Calculated properties

Crystal, Symmetry, Case, Method, Calculated electronic band gap [eV], measured
lithium arsenide, "Pm3̄m, No. 221", "(111) surface plane, d_slab = 6.8 Å", LDA, 0.00, -
AgZn₂, "P6₃/mmc, No. 194", "(101̄0) surface plane, d_slab = 8.8 Å", r²SCAN, 0.00, -
Al₂PAs, "P3m1, No. 156", -, PBE+D4, 1.73, -
LaYO3, C2/m, "(001) surface, 5.7 Å film", HSE06, 4.53, -
GeCrTe₃, "R3̄, No. 148", -, HSE06, 0.81, "band gap 0.6 eV (indirect, approximate)"
TiTaGe₂Si₂, "C2, No. 5", "(100) surface plane, d_slab = 6.5 Å", PBEsol, 0.00, -
lanthanum copper oxyselenide, "P4/nmm, No. 129", "(100) surface plane, d_slab = 8.1 Å", HSE06, 2.38, bulk LaCuOSe (P4/nmm): band gap 2.8 eV (direct)
Fe2RuPb, Fm-3m, "(110) surface, 4.3 Å film", PBE, 0.00, -
Sb₂Se₂Te, "R3m, No. 160", "isolated sheet, number of layers: 2", r2SCAN+D3(BJ), 0.48, -
Sr₃CaZn₂W₂O₁₂, "P1, No. 1", -, RPBE, 3.06, -
cubic cadmium fluoride, -, "(110) surface plane, d_slab = 15.2 Å", PBEsol, 2.79, bulk CdF2 (Fm-3m): band gap 8.0 eV (approximate value)
CdCl2, R-3m, "sheet, 1 layer", revPBE+D3(BJ), 4.12, "bulk CdCl2 (R-3m): band gap 6.4 eV (single crystal, near-normal-incidence reflectance)"
RbO, "Immm, No. 71", "(100) surface plane, d_slab = 10.4 Å", WC, 1.03, -
Al₂In₃P₃Sb₂, "Cm, No. 8", -, HSE06, 1.25, -
hexagonal lanthanum oxysulfide, "P3̄m1, No. 164", -, PBE0@PBE, 5.19, -
CuGaBr₄, "P2/m, No. 10", "isolated sheet, 1 monolayer", PBEsol+D3(BJ), 0.30, -
Cs₂HgS₂, "Pbam, No. 55", -, PBE+D3(BJ), 2.28, -
CdHgZnS₃, "Imm2, No. 44", "(010) surface plane, d_slab = 4.0 Å", LDA, 1.66, -
WMoSi₄, -, "film with its surfaces parallel to the (100) planes, thickness ≈ 8 Å, indexed as {001} in the underlying tetragonal cell, Al substituted for the outermost Si", PW91, 0.00, -
rock-salt KCl, Fm-3m, "(001) surface, 6.2 Å film", PBEsol, 5.02, "bulk KCl (rocksalt, Fm-3m): band gap 8.4 eV"
dimolybdenum nitride, "R3̄m, No. 166", -, PBE, 0.00, "Mo2N (phase not stated): band gap 0 eV (a metal, no gap)"
In₂GaAlSb₄, "Cm, No. 8", "(010) surface plane, d_slab = 9.1 Å", PBEsol0, 1.90, -
SnGeSiN₄, "P2₁/m, No. 11", -, PBE, 1.57, -
rutile titanium dioxide, "P4₂/mnm, No. 136", "(001) surface plane, d_slab = 4.4 Å", revPBE, 1.41, "bulk TiO2 (rutile, P42/mnm): band gap 3.0 eV (direct)"
Hg, Im-3m, "(001) surface, 7.6 Å film", r2SCAN+D3(BJ), 1.42, "bulk Hg (solid): band gap 0 eV (a metal, no gap)"
Sr₂TiSnO₆, "I4/m, No. 87", "(100) surface plane, d_slab = 8.4 Å", HSEsol, 3.90, -
HfSn₂S₄Se₂, "Cm, No. 8", -, HSE06, 1.38, -
sodium bismuth sulfide, "R3̄m, No. 166", "(112̄0) surface plane, d_slab = 8.0 Å", PBE+D3(BJ), 1.83, "NaBiS2 (alloy, Fm-3m): band gap 1.4 eV (nanostructure, optical absorption)"
R8 germanium, "R3̄, No. 148", "(112̄0) surface plane, H-terminated 12.5 Å slab", PBE, 0.27, -
corundum vanadium sesquioxide, "R3̄c, No. 167", -, optB88-vdW, 0.00, "V2O3 (monoclinic, antiferromagnetic insulator, C2/c): band gap 0.75 eV (single crystal, optical conductivity)"
HfZrP2I2, -, sheet, PBE, 1.17, -
rutile hafnium oxide, "P4₂/mnm, No. 136", "(100) surface plane, d_slab = 9.7 Å", HSE06@PBE, 5.98, bulk HfO2 (phase not stated): band gap 5.6 eV